HgTe (P3221) was studied in HSE06@PBE, where its calculated E$_g$^dir equals 1.030 eV. In the lab, HgTe (F-43m) shows a band gap of 0 eV (a semimetal, at an unstated temperature). A sheet of Sn4SSe7 (Pm) (1 layer) was studied in r²SCAN+D3(BJ)-ATM, where its calculated E$_g$^dir equals 1.220 eV. Within HSE03, a (0 1 0) slab of NbVO$_5$ (Cm, monoclinic) (7.4-Å-thick slab) is found to have a calculated E$_g$^dir of 3.177 eV. The (010) surface of SnSiO4 (Cmmm) (6.4 Å film) was studied in WC, where its calculated E$_g$^dir equals 1.382 eV. Within HSE06@PBE, a (10-10) slab of ordered KCl$_{0.5}$Br$_{0.5}$ (R-3m, rhombohedral) (3.8-Å-thick slab) is found to have a calculated E$_g$^dir of 4.439 eV. Cs$_2$SnBr$_2$I$_4$ (I4/mmm, tetragonal) was studied in vdW-DF2, where its calculated E$_g$^dir equals 0.190 eV. As measured, Cs2SnBr2I4 (alloy, Fm-3m) has an optical gap of 1.4 eV (film, UV-vis-NIR absorption edge). bismuth(III) telluride (R-3m, rhombohedral) was studied in HSE06@PBE, where its calculated E$_g$^dir equals 0.524 eV. In experiments on it, the smallest direct gap is 0.18 eV. A (10-10) slab of 2H-gallium(III) antimonide (7.5-Å-thick slab) was studied in LDA, where its calculated E$_g$^dir equals 0.741 eV. Experimentally, GaSb (P63mc) has a band gap of 0.84 eV (nanostructure, monochromated valence EELS onset).